Computed values

Calculations on WIr2Co (I4/mmm) (spins up-down-up-down) with DFT (LDA) yield an electronic DOS in a window of about ±0.4 eV centered on the Fermi energy of 1.049 states/eV per atom, a largest single-site spin moment (m_max) of 0.007 μB and a relative energy vs. the run started with all spins parallel of 24.40 meV per Co atom.
With DFT-PBEsol, we obtain for hcp cobalt (spins up-down-up-down) (remark: doubtful) an electronic DOS in a window of about ±0.4 eV centered on the Fermi energy of 2.602 states/eV per atom, a largest single-site spin moment (m_max) of 0.000 μB and a relative energy vs. the run started with all spins parallel of 190.0 meV per Co atom. Experimentally, Co (P63/mmc) has an ordered moment of 1.71 μB (powder, for Co).